At the GGA-PBEsol level, trigonal RbKNaRhH6 [P3m1, trigonal] shows a calculated smallest direct gap of 2.992 eV.
According to B1WC, monoclinic Sc2In3GaN6 [C2/m, monoclinic] has a calculated smallest direct gap of 2.860 eV.
According to GGA-PBEsol, stannite Cu2HgGeS4 [I-42m, tetragonal] (ε = -2.25% along [110], all other strain components zero) (remark: doubtful: the gap is so narrow that the bands may be crossed or inverted) has a calculated smallest direct gap of 0.090 eV. In the lab, unstrained Cu2HgGeS4 (high-temperature orthorhombic, Pmn21) shows a band gap of 1.6 eV.
At the r2SCAN+D3(BJ) level, tetragonal Al4NSb3 [I-42m, tetragonal] shows a calculated smallest direct gap of 0.686 eV.
At the LDA level, tetragonal Sc2InN3 [I4/mmm, tetragonal] (ε_biax = +1.5% in the (001) plane) shows a calculated smallest direct gap of 0.425 eV.
At the HSE06 level, rhombohedral KBe2BO3F2 [R32, rhombohedral] (ε_biax = -1.5% in the (10-10) plane) shows a calculated smallest direct gap of 8.232 eV. In the lab, unstrained KBe2BO3F2 (R32) shows an optical gap of 8.45 eV (UV absorption edge).
At the LDA level, monoclinic AgGaSe2O8 [C2/m, monoclinic] shows a calculated smallest direct gap of 1.339 eV.
According to HSE06, monoclinic Cu2CdSnSTe3 [Cm, monoclinic] (pressurized to 1.5 GPa) has a calculated smallest direct gap of 0.845 eV.
At the optB88-vdW level, Cu2ZnHfSe4 [I-42m] shows a calculated smallest direct gap of 0.924 eV.
At the HSE06 level, orthorhombic Mg2TiO4 [Pbam, orthorhombic] shows a calculated smallest direct gap of 4.262 eV.
According to B3PW91, tetragonal Cu2CaGeSe4 [I-42m, tetragonal] has a calculated smallest direct gap of 2.063 eV.
According to r2SCANh+SOC, tetragonal Cs2TiBr5I [I4mm, tetragonal] ((110)-plane biaxial strain: +1%, cell clamped out of plane) has a calculated smallest direct gap of 1.935 eV, an energy relative to the unstrained cell of 0.539 meV/atom and a mean in-plane stress, positive in tension of 0.227 GPa.
According to HISS, tetragonal ZnSnSb2 [I-42d, tetragonal] has a calculated smallest direct gap of 0.906 eV. Measurements on ZnSnSb2 (I-42d) find a band gap of 0.4 eV (chalcopyrite).
According to GW (G₀W₀@r2SCAN), trigonal GaSiIO6 [P312, trigonal] has a calculated smallest direct gap of 2.731 eV.
According to r2SCAN0, trigonal TlSbTeO6 [P312, trigonal] has a calculated smallest direct gap of 4.469 eV.
At the HSE06 level, rhombohedral CaSn2Br6 [R-3m, rhombohedral] shows a calculated smallest direct gap of 2.942 eV.
According to TPSS, orthorhombic Fr2CuAgTiS4 [C222, orthorhombic] (+1% uniaxial strain parallel to [010]) has a calculated smallest direct gap of 2.077 eV.
According to HSE06, orthorhombic ordered Ga0.75Al0.25As0.25Sb0.75 [Pmm2, orthorhombic] (ε_biax = +2.4% in the (100) plane) has a calculated smallest direct gap of 0.501 eV, an energy relative to the unstrained cell of 12.76 meV/atom and a mean in-plane stress, positive in tension of 2.901 GPa.
At the rSCAN level, BaCuP [P-6m2] shows a calculated smallest direct gap of 0.884 eV.
At the PBE0 level, Ag2YGaSe4 [I-4] shows a calculated smallest direct gap of 2.976 eV, a shear modulus (Hill average) of 10.91 GPa, a Young's modulus (Hill average) of 30.46 GPa, an elastic constant C11 of 55.82 GPa, an elastic constant C12 of 42.09 GPa and an elastic constant C13 of 44.94 GPa.
According to DD-RSH-CAM, trigonal Sr2CaTe3 [P-3m1, trigonal] has a calculated smallest direct gap of 3.625 eV.
At the HSE06 level, Cd2MgZn3O6 [P1] shows a calculated smallest direct gap of 2.077 eV.
At the HSE06 level, monoclinic Sr2InSbO6 [C2/m, monoclinic] shows a calculated smallest direct gap of 3.614 eV. When Sr2InSbO6 (P21/c) is measured, the optical gap is 4.0 eV (roughly, leaving aside a weak absorption at lower energies, at room temperature, by diffuse reflectance, on a powder).
At the r²SCAN level, rhombohedral Sr2ScNbO6 [R-3, rhombohedral] (same cell size and shape as Sr2ScBiO6) shows a calculated smallest direct gap of 3.466 eV.
At the HISS level, orthorhombic ordered In0.5Al0.5P0.75As0.25 [Amm2, orthorhombic] (same cell size and shape as In2Al2P3Sb) shows a calculated smallest direct gap of 2.156 eV.
According to HSE06, Bi2Te2O7 [C2/m] (-2% uniaxial strain along [100]) has a calculated smallest direct gap of 4.088 eV.
At the DSH level, monoclinic Ag3As11 [Cm, monoclinic] (ε_biax = +1% in the (001) plane) shows a calculated smallest direct gap of 1.326 eV.
According to GGA-PBEsol, rhombohedral RbInO2 [R-3m, rhombohedral] (+1.5% uniaxial strain parallel to [0001]) has a calculated smallest direct gap of 2.295 eV.
At the HSE06 level, tetragonal Li2BeGeSe4 [I-4, tetragonal] (same cell size and shape as Li2BeSiSe4) shows a calculated smallest direct gap of 3.294 eV.
At the HSEsol level, tetragonal AgHg2AlTe4 [I-42m, tetragonal] (pressurized to 1.5 GPa) shows a calculated smallest direct gap of 1.058 eV.
At the HSE06 level, La3YS6 [P3m1] shows a calculated smallest direct gap of 3.115 eV.
According to DD-RSH-CAM, tetragonal LaAgMo2O8 [I-4, tetragonal] (ε_biax = +3% in the (001) plane) has a calculated smallest direct gap of 5.592 eV.